| Formula | Symmetry | System | Functional | V/N [Å^3/atom] | lab value |
|---|---|---|---|---|---|
| BaScIrO6 (barium scandium iridium oxide) | P312 | - | r2SCAN | 16 | - |
| Ge2H12B2N2 | P21/c | - | rVV10 | 10 | - |
| Li2CoS2O8 | P21/c | - | PBE+U | 12 | Li2CoS2O8 (Pbca): volume 11.05 Å³/atom (298 K, diffraction) |
| double perovskite Sr2AlTaO6 | Fm-3m | +0.5% biaxial strain in the (110) plane | PBEsol | 12 | - |
| Zr2HfPdSi4 (zirconium hafnium palladium silicide) | Pm | +3.6% uniaxial strain along [100] | MACE-MPA-0 (machine-learned potential) | 17 | - |
| CH3N3O2S | P-1 | +1% uniaxial strain along [001] | HSE06+D3 | 11 | unstrained CH3N3O2S (P-1): volume 11.45 Å³/atom (120 K, diffraction) |
| Pt7AlGe2 | I4/mmm | - | r2SCAN | 16 | - |
| GeSc2S2Te2 | Pmm2 | - | PBEsol | 24 | - |
| GaTaO4 (gallium tantalum oxide) | C2/m | - | PET-OMat-S (machine-learned potential) | 13 | - |
| Cs4RbCuSb2 (cesium rubidium copper antimonide) | R-3m | +2% uniaxial strain along [1-100] | PET-MAD-S 1.6 (machine-learned potential) | 44 | - |
| sigma-Ta2Al | P42/mnm | -1.2% biaxial strain in the (001) plane | SevenNet-0 (machine-learned potential) | 17 | - |
| CuIn4GaO8 (copper indium gallium oxide) | F-43m | - | r2SCAN | 13 | - |